DFT results

GLLB-SC gives anticotunnite lithium oxide a computed electronic band gap of 9.58 eV. When Li2O (Fm-3m) is measured, the band gap is 8.0 eV. PBEsol predicts that a (100) slab of tetragonal Al2 Ba1 Ge2 (space group I4/mmm) (4.3 Å film) has a computed electronic band gap of 0.00 eV. HISS predicts that a (110) slab of cubic Co2 Mg1 Nb1 (space group Fm-3m) (4.2 Å film) has a computed electronic band gap of 0.00 eV. HSE06 gives a (010) slab of monoclinic Ca2 La1 O6 Ta1 (space group C2/m) (5.9 Å film) a computed electronic band gap of 3.88 eV. HSE06 predicts that a (001) slab of tetragonal Hg1 P2 (space group P4<sub>3</sub>2<sub>1</sub>2) (9.8 Å film) has a computed electronic band gap of 1.90 eV. LAK gives a (11-20) slab of rhombohedral H2 Hf1 Te1 (space group R3m) (8.9 Å film) a computed electronic band gap of 1.14 eV. r2SCAN gives the (110) surface of MnFe4PtNi4 (space group P4mm) (3.6 Å film) a computed electronic band gap of 0.00 eV. HISS predicts that a (010) slab of monoclinic As1 Ga2 In2 P3 (space group Cm) (4.0 Å film) has a computed electronic band gap of 2.82 eV. HSE06 predicts that a (010) slab of monoclinic Ag1 Pd1 Sr2 (space group P2<sub>1</sub>/m) (9.2 Å film) has a computed electronic band gap of 0.00 eV. LMBJ gives Al2NP (space group P1) a computed electronic band gap of 1.01 eV. HSE06 predicts that rhombohedral I1 P1 Sr1 Zr1 (space group R3m) has a computed electronic band gap of 0.00 eV. HSE06 predicts that monoclinic Se1 Sr6 Te5 (space group C2/m) has a computed electronic band gap of 2.53 eV.